DFT results

Formula; Symmetry; Case; Theory; Remark; Volume [Å³/atom]; experimental value
Hf4MoGe3; I4/mcm; -; PBEsol; -; 17.5; -
orthorhombic Fe2MnNiGe8; Immm; -; SevenNet-l3i5 (machine-learned potential); -; 17.3; -
cubic In3S4; P-43m; -; PBEsol; -; 27.0; In3S4 (Fd-3m): volume 22.02 Å³/atom (diffraction)
orthorhombic Ti3VO8; Immm; +0.75% biaxial strain in the (100) plane; r2SCAN; -; 10.4; -
tetragonal Pb4SbAsBr2; I-4m2; +3% biaxial strain in the (001) plane; r2SCAN; -; 34.4; -
monoclinic Zr3Ti2VNi2; C2; -; PET-OMat-S (machine-learned potential); -; 16.9; -
tetragonal Pb3Fe2O4Cl2; I4/mmm; -; r²SCAN+rVV10; -; 16.5; -
CdZrF6; R-3; -; PBEsol; doubtful; 18.6; -